At the vdW-DF level, NaSi (P3m1, no. 156) shows a volume per atom of 26.9 Å³/atom. Measurements on NaSi (C2/c) find a volume of 24.23 Å³/atom (293 K, diffraction).
At the PET-OMat-S (machine-learned potential) level, La$_2$Cr$_2$O$_3$Se$_2$ (I4/mmm, no. 139) (remark: not the ground state; without LO-TO splitting) shows a highest Γ-point phonon frequency of 471 cm⁻¹.
At the DFT-PBEsol level, IrCoZnGa (F$\bar{4}$3m, no. 216) shows a C$_{44}$ of 113.4 GPa, a Poisson's ratio (Voigt–Reuss–Hill average) of 0.326, a longitudinal wave speed c$_L$ in a polycrystal of 5.104 km/s, a speed of sound (shear waves, polycrystal) of 2.594 km/s and an elastic Debye temperature θ$_D$ of 372.2 K.
At the GW (G₀W₀@r²SCAN) level, 3R-GaSe shows a computed bandgap of 2.26 eV. Experimentally, it has a band gap of 2.0 eV.
According to DFT (r2SCAN), MnPtCu$_2$ (I4/mmm, no. 139) (remark: without LO-TO splitting) has a highest Γ-point phonon frequency of 237 cm⁻¹.
At the DFT (LDA) level, SrSnS2 (R-3m) shows an electron band mass of 0.25 m_0.
According to HSE12s, PdAu (C2/m) has a DOS near E$_F$ (about ±0.2 eV) of 0.301 states/eV per atom and an average Fermi velocity of 7.351 10⁵ m/s.
At the DFT-PBEsol level, CdCN$_2$ (I$\bar{4}$m2, no. 119) shows a computed minimum vertical band gap of 3.200 eV.
At the DFT-PBEsol level, CaAl$_2$Si$_2$O$_8$ (P$\bar{3}$, no. 147) shows an orientationally averaged refractive index in the long-wavelength limit of 1.637 and an optical anisotropy Δn (n$_e$ − n$_o$) of 0.008. Measurements on CaAl2Si2O8 (anorthite, P-1) find a refractive index of 1.584 (at 589 nm, single listed index) and a size of the birefringence of 0.013 (at 589 nm, approximate value).
According to PBEsol+SOC, TaRuFeZn (F$\bar{4}$3m, no. 216) has a net spin moment of 0.18 μB per atom.
According to WC, Ta$_6$As$_5$P (P$\bar{6}$2m, no. 189) has a DOS near E$_F$ (about ±0.4 eV) of 0.185 states/eV per atom.
At the SevenNet-l3i5 (machine-learned potential) level, VAg3 (Pm-3m) shows a volume per atom of 17.7 Å³/atom.